Calculations on NbPdZn2(110) surface (space group P4/mmm) (8.1 Å slab) with PET-MAD-S 1.6 (machine-learned potential) yield a γ_surf of 1.70 J/m².
Calculations on RbK2OsO4 (space group I-4m2) with HSE06 (remark: doubtful: it includes the strain energy of another functional's geometry) yield a ΔE_f of -1.26 eV per atom.
With r²SCAN, we obtain for a neutral tin vacancy defect (Vac_Sn) in SnSb11 (space group P3m1) (supercell of 48 atoms) an electronic DOS in a window of about ±0.4 eV centered on the Fermi energy of 0.312 states/eV per atom.
With MS1, we obtain for manganese at the lithium position (Mn_Li) (site 1 of 2) in Li2PbF6 (lithium hexafluoroplumbate) (space group R3) (sublattice concentration 1/8) (remark: doubtful: it includes the strain energy of another functional's geometry) a substitution energy E_sub of 1.05 eV.
Calculations on NaLi3H12Si8O24 (space group P1) with r²SCAN yield a calculated band gap of 5.96 eV.
With r²SCAN, we obtain for indium at the sodium position (In_Na) (6-fold site) in Na2AuSn3 (space group P63/mmc) (sublattice concentration 1/8) a lattice constant a of 9.752 Å, a lattice constant c of 7.517 Å, an average distance from the impurity site to the 6 nearest atoms of 3.256 Å and a volumetric strain based on volume per atom of 0.995 %.
Calculations on Bi substituting for Sn (site 2 of 4) in Sn4SiGe5 (space group Cm) (1 in 12) with r²SCAN yield a lattice constant a of 14.15 Å, a b-axis length of 4.278 Å, a lattice constant c of 10.46 Å, an average distance from the impurity site to the 4 nearest atoms of 2.766 Å and a volumetric strain based on volume per atom of 1.513 %.
Calculations on the (101) surface of ZrPd5Zn4 (space group P4/mmm) (11.8 Å film) with HSEsol (remark: doubtful) yield an electronic DOS in a window of about ±0.2 eV centered on the Fermi energy of 0.332 states/eV per atom.
Calculations on Zr3CoAl3Sn2(10-10) surface (space group P-62m) (12.1 Å slab) with HSE06 yield a calculated band gap of 0.00 eV.
With r2SCAN+D3(BJ)-ATM+SOC, we obtain for Y2ZnAl(110) surface (space group Fm-3m) (5.0 Å slab) an electronic DOS in a window of about ±0.2 eV centered on the Fermi energy of 0.951 states/eV per atom.
Calculations on calcium at the lanthanum position (Ca_La) in tetragonal lanthanum vanadate (sublattice concentration 1/6) with HSE06 (remark: doubtful: the cells may be in different spin or electronic states, so their differences needn't come from the stated change) yield a highest spin magnetic moment among all atomic sites of 0.126 Bohr magnetons.
Calculations on a neutral lithium interstitial (Li_i) in CaB2NbO6 (space group R-3) (relative to the pure elements, supercell of 40 atoms) with r2SCAN+rVV10 (remark: doubtful: it includes the strain energy of another functional's geometry) yield a formation enthalpy of 0.58 eV.
Calculations on a neutral nickel vacancy defect (Vac_Ni) in Pt4Ni3 (space group R3) (supercell of 28 atoms) with PBEsol yield an electronic DOS in a window of about ±0.4 eV centered on the Fermi energy of 1.479 states/eV per atom, a spin polarisation near the Fermi level of -32.42 %, a total magnetization of the cell of 12.01 Bohr magnetons and a highest spin magnetic moment among all atomic sites of 0.749 Bohr magnetons.
With r²SCAN, we obtain for PtPdSi2(010) surface (space group Pmc21) (18.0 Å slab) a γ_surf of 2.09 J/m².
Calculations on WCo2Pt(100) surface (space group I-4m2) (5.5 Å slab) with HSE06 yield an electron work function of 4.61 eV.
Calculations on Pd5PtB4 (space group C2) with MS-B86bl yield an electronic DOS in a window of about ±0.4 eV centered on the Fermi energy of 0.152 states/eV per atom and a mixing enthalpy with respect to R-3c Pt3B2 and R-3c Pd3B2 of -9.349 meV per atom.
With PBEsol, we obtain for ScAuSn(10-10) surface (space group P63mc) (7.8 Å slab) a γ_surf of 1.50 J/m².
Calculations on Mg2Sc3Cu (space group P4/mmm) with SevenNet-l3i5 (machine-learned potential) yield a wavenumber of the lowest-lying optical phonon at the Brillouin zone centre (negative if imaginary) of 86.92 cm⁻¹.
With HSE06, we obtain for K3NbSe2Te2 (space group Fmm2) a calculated smallest direct gap of 1.999 eV and a direction-averaged hole mass m_h (harmonic mean) of 0.764 m₀.
With PBEsol, we obtain for HgGeS(11-20) surface (space group P3m1) (5.3 Å slab) a γ_surf of 0.35 J/m².
Calculations on Ag4Al3(001) surface (space group I4/mmm) (13.9 Å slab) with PET-OMat-S (machine-learned potential) yield a γ_surf of 1.14 J/m².
With r2SCAN+rVV10, we obtain for aluminum at the magnesium position (Al_Mg) in MgNiP (space group P4/nmm) (sublattice concentration 1/16) an electronic DOS in a window of about ±0.4 eV centered on the Fermi energy of 0.502 states/eV per atom.
With r²SCAN, we obtain for Y3Sc2InN6 (space group C2/m) a ΔE_f of -1.64 eV per atom.
With r²SCAN, we obtain for Rb2Pd3S4(010) surface (space group Fddd) (10.7 Å slab) an electron work function of 4.22 eV.
Calculations on Y3PdCu2(110) surface (space group P4/mmm) (9.7 Å slab) with WC yield a calculated band gap of 0.00 eV.
Calculations on the (100) surface of Pd8Au2Te (space group C2/m) (13.7 Å film) with HSE06 (remark: doubtful: it includes the strain energy of another functional's geometry) yield a γ_surf of 1.42 J/m².
Calculations on the (010) surface of güggenite (MgCu2O3) (14.0 Å slab) with PBEsol yield a γ_surf of 1.42 J/m².
With PBEsol, we obtain for Sr2Pd4As3(100) surface (space group I-4m2) (4.3 Å slab) (remark: doubtful) an electronic DOS in a window of about ±0.2 eV centered on the Fermi energy of 0.706 states/eV per atom.
With r2SCAN+D4, we obtain for Rb2TeCl2Br4(101) surface (space group I4/m) (6.1 Å slab) (remark: doubtful) a γ_surf of 0.11 J/m².
As measured, SrTiO3 (cubic perovskite, Pm-3m) has an ionisation energy of 7.5 eV ((001) face, photoelectron spectroscopy). Calculations on the (100) surface of SrTiO3 (space group P21/m) (16.1 Å film) with HSE06 yield an E_vac − E_VBM of 6.55 eV.
With HSE06, we obtain for a neutral As interstitial in CrAsSe (space group Pca21) (24-atom cell) (remark: doubtful: the moment doesn't fit the electron count, so bands are partly filled on this k-mesh) a calculated highest occupied to lowest unoccupied eigenvalue gap of 0.000 eV, a total magnetization of the cell of 21.75 Bohr magnetons and a highest spin magnetic moment among all atomic sites of 3.253 Bohr magnetons.
Experiment gives MgMoO4 (C2/m) a band gap of 4.97 eV (single crystal, optical absorption edge). Calculations on wolframite-type magnesium molybdate with LDA yield a calculated band gap of 2.39 eV.